Calculated properties

[PBE+D3(BJ)] S5Se3Sn4 (Cm), with the lattice vectors of Mo4S5Se3: density of electronic states g(E) within roughly 0.4 eV on either side of the Fermi level = 0.395 states/eV per atom
[DFT (PBEsol)] Al2GaO6Sc (Pm): mean first-shell distance at the Sc site = 2.037 Å
[EAM (force field)] Al3Cu2Pt (P4/mmm), applied [001]–[100] shear of +1.12%: elastic strain energy = 0.249 meV/atom, shearing stress (τ) = 0.481 GPa
[GFN1-xTB (tight binding)] CGe2Si (P-6m2), under 6 GPa (remark: doubtful: it relaxed to a cell whose proportions differ from the given one's by over 8%): average volume per atom = 16.9 Å^3/atom
[r2SCAN+rVV10] Ge3Ni2Pd2Si (Pm), ε_biax = -3% in the (001) plane, all other strains zero: density of electronic states g(E) within roughly 0.2 eV on either side of the Fermi level = 0.307 states/eV per atom
[DFT (PBEsol)] MnNbSi (P-62m): average volume per atom = 13.4 Å^3/atom [measured: volume 14.07 Å³/atom (diffraction)]
[DFT (PBE)] KLi2AuO2 (I4mm) (remark: doubtful): hole eff. mass (directional harmonic avg.) = 1.892 m₀
[DFT (PBE)] FeP2S6V (C2), under 4 GPa: maximum spin magnetic moment on a single atom = 2.893 μ_B
[PET-OMat-S (machine-learned potential)] TaCu (P4/mmm): average volume per atom = 15.1 Å^3/atom
[DFT (PBEsol)] AlCu2GaO4 (Imm2), (001) plane strained biaxially by +0.5% (remark: doubtful): hole eff. mass (directional harmonic avg.) = 5.716 m₀
[r2SCAN meta-GGA] CrN2Ta (P4/mmm): density of electronic states g(E) within roughly 0.2 eV on either side of the Fermi level = 0.408 states/eV per atom, spin polarisation of the electronic states near the Fermi level = 22.62 %, maximum spin magnetic moment on a single atom = 3.055 μ_B
[DFT (PBE)] IrMoO6 (P4/mmm), under 10 GPa: total DOS at the Fermi energy = 0.330 states/eV per atom
[DFT (PBEsol)] B4N3P (P-43m): elastic stiffness constant C44 = 306.0 GPa, polycrystalline Poisson's ratio ν (Hill average) = 0.147, HV (empirical estimate) = 40.21 GPa, longitudinal acoustic velocity (polycrystalline average) = 13.93 km s⁻¹, transverse elastic wave velocity in the polycrystal = 8.957 km s⁻¹, elastic-constant Debye temperature TD = 1512 K
[PBE+D3(BJ)] MoS4Te4W3 (Pm): density of electronic states g(E) within roughly 0.4 eV on either side of the Fermi level = 0.327 states/eV per atom
[GW (G0W0@PBE)] FO2Ta (P4/mmm), uniaxial strain ∥ [110]: -1.5%: theoretical bandgap = 2.92 eV [measured: unstrained FO2Ta (perovskite-type with empty A site, Pm-3m): band gap 4.1 eV (powder, diffuse reflectance)]
[DFT (PBEsol)] BiFeLaO6Sc (R3), (0001) plane strained biaxially by +1.6%: net magnetization = 0.50 Bohr magnetons per atom
[DFT (PBEsol)] rhombohedral Al4C3 (R-3m), ε_biax = +4.5% in the (11-20) plane, all other strains zero: theoretical lowest direct bandgap = 1.634 eV
[DFT (PBE)] Fe2Co3Ni3 (Pmmm), +3% biaxial strain in the (001) plane: average volume per atom = 11.4 Å^3/atom
[DFT (PBEsol)] BiInSb4Te9, two-dimensional crystal, -1.6% in-plane biaxial strain: theoretical lowest direct bandgap = 0.749 eV
[GW (G0W0@PBE)] AlN, uniaxial strain ∥ [11-20]: -2.25%: theoretical lowest direct bandgap = 5.675 eV [measured: unstrained AlN (wurtzite, P63mc): band gap 6.2 eV (298 K)]
[HSE06@PBE] zinc-blende CdTe (F-43m), +0.75% biaxial strain in the (001) plane: theoretical lowest direct bandgap = 1.298 eV [measured: unstrained CdTe (sphalerite, F-43m): band gap 1.5 eV (at Γ)]
[DFT-LDA] GaSb: bulk modulus B = 56 GPa [measured: bulk modulus 55 GPa (crystalline)]
[PET-MAD-S 1.6 (machine-learned potential)] S8SnTi2W (C2/m), uniaxial strain ∥ [001]: -2%: elastic strain energy = 2.060 meV/atom, longitudinal stress in uniaxial tension (+) or compression (−) = -1.662 GPa
[MACE-MPA-0 (machine-learned potential)] InN4ScY2 (R-3m): elastic stiffness constant C44 = 90.95 GPa
[MACE-MPA-0 (machine-learned potential)] Al3HfNi3Zr2 (Amm2): average volume per atom = 15.9 Å^3/atom
[DFT (PBE)] MnFe2 (P-3m1): density of electronic states g(E) within roughly 0.2 eV on either side of the Fermi level = 1.724 states/eV per atom, mean magnitude of the group velocity on the Fermi surface = 2.810 10⁵ m/s
[Vashishta (force field)] coesite (O2Si): average volume per atom = 11.8 Å^3/atom [measured: volume 11.39 Å³/atom (diffraction)]
[DFT (PBE)] SnSi3 (R3m): average volume per atom = 24.1 Å^3/atom
[r2SCAN meta-GGA] In5P3AsSb (R3m): density = 5.112 g/cm3, mean distance to the closest neighbouring atom = 2.597 Å, a-axis length = 4.292 Å, c-axis lattice parameter = 52.77 Å, ⟨dNN⟩ (In site, 4-fold coordination) = 2.634 Å
[AM05] CuSb2Si (P4/mmm), under 6 GPa (remark: doubtful): mean magnitude of the group velocity on the Fermi surface = 10.34 10⁵ m/s
[DFT (PBEsol)] LiBi (P4/mmm), +1.6% uniaxial strain along [100] (remark: doubtful: the k-mesh, or the interpolation on it, may be too coarse; without LO-TO splitting): highest Γ-point phonon frequency = 269 cm-1
[DFT (PBEsol)] ScInN2 (P3m1) (remark: without LO-TO splitting): highest Γ-point phonon frequency = 561 cm-1